crystal; symmetry; case; theory; result; observed
cubic NiK₂H₆; Fm3̄m; -; r²SCAN+rVV10; average volume per atom 13.5 Å^3/atom; -
monoclinic SiH; P2₁/m; -; r²SCAN+rVV10; heat of formation 0.04 eV/atom; -
trigonal Hg₂Ca₂Po; P3̄m1; -; r2SCAN; intermediate-to-minimum plasma frequency ratio 8.7; -
majindeite (Mo₃Mg₂O₈); -; -; r²SCAN with independent particles and HSE06's gap, at 589 nm; "birefringence at 589 nm (if below the direct band gap) 0.683; refractive index at 589 nm (for photon energies below the direct gap) 2.66"; -
rhombohedral HgCaO₂; R3̄m; -; r²SCANh; "calculated min. direct gap 4.09 eV; density 6.59 g/cm^3"; -
NiSi4P3; Pmmn; no spin; r2SCAN; average volume per atom 17.9 Å^3/atom; -
orthorhombic PtLu₂; Pnma; -; r²SCAN+rVV10; magnetic moment 0.00 μB/atom; -
rhombohedral BiRbF₆; R3̄; -; r2SCAN; "density 5.07 g/cm^3; decomposition energy ΔEd (compound minus competing phases) -88 meV atom⁻¹; atomization energy per atom 3.44 eV/atom"; -
tetragonal Hf₄ON₄; I4/m; wavelength: 633, thickness: 10; r2SCAN; "a* value -3; CIE b* 50; chroma C* 50; solar absorptance αs (flat surface) 48 %; visible light transmission (VLT) at 10 nm film thickness 62 %; photon-energy span of the hyperbolic band 0.05 eV"; -
tetragonal PaBiO₄; I4₁/amd; -; PBEsol; static dielectric constant 41.6; -
monoclinic WZnO₄; C2/m; non-spin-polarized; r2SCAN; heat of formation -2.11 eV/atom; WZnO4 (P2/c): formation enthalpy -1231 kJ/mol (298 K, Kubaschewski's thermochemical tables)
tetragonal ZnMnNaGe₂; P4/nmm; -; r2SCAN; "density 5.07 g/cm^3; decomposition energy ΔEd (compound minus competing phases) 61 meV atom⁻¹; atomization energy per atom 2.81 eV/atom; density of states at the Fermi level 0.34 per eV per atom"; -
hexagonal IrRu; P6̄m2; -; phonons alone in PBEsol, at 300 K; electron λ_mfp(300 K) 7.0 nm; -
K2RhInH6; Fm-3m; -; r2SCAN; electron effective mass m* 0.28 m_e; -
β-BiI; -; -; r2SCAN; "DOS effective mass of electrons mde 0.36 m_e; r2SCAN electron effective mass mn* (minimum over directions) 0.12 m_e; electron effective mass in the heaviest direction 2.11 m_e; energy of the next band above the CBM at the same k-point, relative to the CBM 0.64 eV; hole density-of-states effective mass 1.31 m_e; hole effective mass in the lightest direction 0.43 m_e"; electron mass 0.15 m_e (2.6e+18 carriers per cm³, in the basal plane, Shubnikov-de Haas cyclotron mass)
K2Lu2HfO6; C2/m; gap: HSE06, wavelength: 589, thickness: 500; an independent-particle absorption spectrum (r²SCAN+rVV10, shifted to HSE06's gap); "calculated offset of the absorption edge above Eg 0.08 eV; difference in optical absorption threshold between polarizations 0.20 eV; absorption coefficient at 589 nm 0.00 per μm; photovoltaic efficiency limit for an absorber thickness of 500 nm 0.0 %; 589 nm refractive index 1.83; birefringence Δn at 589 nm 0.104"; -